DFT results

Within r²SCAN, TmNiBN [#129] is found to have an atomic volume of 10.9 Å³ per atom.

La2Ir2Al(11-1) surface [#15] was studied in RPBE, where its E_ads(N) from RPBE equals -0.83 eV.

SrCdZnF6 [#36] was studied in r²SCAN, where its total magnetic moment per atom equals 0.00 μB per atom.

LiPN2 [#33] was studied in HSE06, where its theoretical energy band gap equals 6.44 eV.

Within r²SCAN, Ta6N2H(10-10) surface [#162] is found to have a workfunction of 3.72 eV.

Cs2B9C2N7 [Amm2] was studied in r²SCAN, where its formation energy from the elements equals -1.07 eV/atom.

PdSi39 [I-4] was studied in r²SCAN, where its formation energy from the elements equals 0.03 eV/atom.

Within r2SCAN+rVV10, cristobalite-type BAsO4 [I-4] is found to have an atomic volume of 11.2 Å³ per atom. When it is measured, the volume is 11.26 Å³/atom (diffraction).